* Mn<sub>4</sub>BC in I422: SevenNet-l3i5 (machine-learned potential) (remark: without LO-TO splitting) highest zone-center phonon frequency 536 cm⁻¹
* BeZn<sub>2</sub>Te<sub>3</sub> in Imm2: PBEsol (remark: without LO-TO splitting) highest zone-center phonon frequency 452 cm⁻¹
* MgZn<sub>5</sub>S<sub>3</sub>Se<sub>3</sub> in P3m1, +1.2% biaxial strain in the (0001) plane: r2SCAN (remark: without LO-TO splitting) highest zone-center phonon frequency 358 cm⁻¹
* SbTe<sub>2</sub> in C2/m: PBEsol (remark: without LO-TO splitting) highest zone-center phonon frequency 156 cm⁻¹
* TaSi<sub>5</sub>C<sub>6</sub> in P3m1: GFN1-xTB (tight binding) (remark: without LO-TO splitting) highest zone-center phonon frequency 813 cm⁻¹
* sulfur trioxide (SO<sub>3</sub>) in Pnna: r2SCAN (remark: without LO-TO splitting) highest zone-center phonon frequency 952 cm⁻¹
* Rb<sub>2</sub>Li<sub>2</sub>ThO<sub>4</sub> in C2/m, +0.75% biaxial strain in the (010) plane: r2SCAN (remark: without LO-TO splitting) highest zone-center phonon frequency 569 cm⁻¹
* Fe<sub>2</sub>Co in I4/mmm, at 8 GPa: PBEsol (remark: without LO-TO splitting) highest zone-center phonon frequency 337 cm⁻¹
* Cu3Au-type NbIr<sub>3</sub>, +2.25% biaxial strain in the (001) plane, other dimensions held: r2SCAN (remark: doubtful: differences from other cells or methods may come from unequal k-meshes, smearings or other settings; without LO-TO splitting) highest zone-center phonon frequency 154 cm⁻¹
* W<sub>2</sub>Nb<sub>2</sub>CN in P3m1: r2SCAN (remark: without LO-TO splitting) highest zone-center phonon frequency 633 cm⁻¹
* Ba<sub>2</sub>LaNbO<sub>6</sub> in C2/m, +1% uniaxial strain along [100]: r2SCAN (remark: without LO-TO splitting) highest zone-center phonon frequency 762 cm⁻¹
* ordered Sn<sub>0.125</sub>Si<sub>0.875</sub> in P-4m2, +1.2% biaxial strain in the (001) plane: PBEsol (remark: without LO-TO splitting) highest zone-center phonon frequency 474 cm⁻¹
* Y<sub>2</sub>OsAgC in P4/mmm: r2SCAN (remark: without LO-TO splitting) highest zone-center phonon frequency 791 cm⁻¹
* RuPt in P4/mmm, on the lattice of FePt: r2SCAN (remark: without LO-TO splitting) highest zone-center phonon frequency 228 cm⁻¹
* Cs<sub>3</sub>TlF<sub>4</sub> in R3m: PBEsol (remark: without LO-TO splitting) highest zone-center phonon frequency 206 cm⁻¹
* BeGeSb<sub>2</sub> in I-42d: PBEsol (remark: without LO-TO splitting) highest zone-center phonon frequency 502 cm⁻¹
* Ga<sub>2</sub>AlPN<sub>2</sub> in Imm2: PET-OMAD-S (machine-learned potential) (remark: without LO-TO splitting) highest zone-center phonon frequency 602 cm⁻¹
* ordered Ta<sub>0.5</sub>Nb<sub>0.5</sub>W<sub>2</sub> in P-3m1: PBEsol (remark: without LO-TO splitting) highest zone-center phonon frequency 263 cm⁻¹
* LaMg in Cmcm, on the lattice of LaIn: HSE06 (remark: without LO-TO splitting) highest zone-center phonon frequency 267 cm⁻¹
* BaGeF6 in R-3: r2SCAN (remark: without LO-TO splitting) highest zone-center phonon frequency 623 cm⁻¹
* ZrIrAgAl in F-43m: PBEsol (remark: without LO-TO splitting) highest zone-center phonon frequency 243 cm⁻¹
* NbAu<sub>3</sub> in P4/nmm: PBEsol (remark: without LO-TO splitting) highest zone-center phonon frequency 175 cm⁻¹
* Sr6Ag3AlSn2 in C2, +2% uniaxial strain along [001]: PBEsol (remark: without LO-TO splitting) highest zone-center phonon frequency 223 cm⁻¹
* Hf<sub>2</sub>MnFeRu<sub>4</sub> in I4/mmm: PET-OMat-S (machine-learned potential) (remark: without LO-TO splitting) highest zone-center phonon frequency 233 cm⁻¹
* zinc telluride (ZnTe) in P6<sub>3</sub>mc, at 2 GPa: CHGNet 0.3.0+D3(BJ) (machine-learned potential) (remark: without LO-TO splitting) highest zone-center phonon frequency 178 cm⁻¹ [lab value: ZnTe (zinc blende, F-43m) at ambient pressure: highest zone-centre phonon 177 cm⁻¹ (single crystal, 300 K, off-resonance Raman)]
* Y<sub>2</sub>CoPtB in P4/mmm, -1.5% biaxial strain in the (110) plane: PBEsol (remark: without LO-TO splitting) highest zone-center phonon frequency 842 cm⁻¹
* Co<sub>2</sub>Ga<sub>2</sub>Ge in P-3m1: PBEsol (remark: without LO-TO splitting) highest zone-center phonon frequency 283 cm⁻¹
* ordered CuAl<sub>0.5</sub>Ga<sub>0.5</sub>Te<sub>2</sub> in I-4: LDA (remark: without LO-TO splitting) highest zone-center phonon frequency 308 cm⁻¹
* LiSrP in P-6m2, +1.2% biaxial strain in the (11-20) plane: SG4 (remark: without LO-TO splitting) highest zone-center phonon frequency 437 cm⁻¹
* SrMn<sub>2</sub>H<sub>6</sub> in P6/mmm: HSE06 (remark: without LO-TO splitting) highest zone-center phonon frequency 1342 cm⁻¹
* V<sub>3</sub>CuN in Pm-3m: LDA (remark: without LO-TO splitting) highest zone-center phonon frequency 800 cm⁻¹
* CNH<sub>6</sub>F in R3m, +1.5% biaxial strain in the (0001) plane, other dimensions held: r2SCAN+D3(BJ) (remark: without LO-TO splitting) highest zone-center phonon frequency 3135 cm⁻¹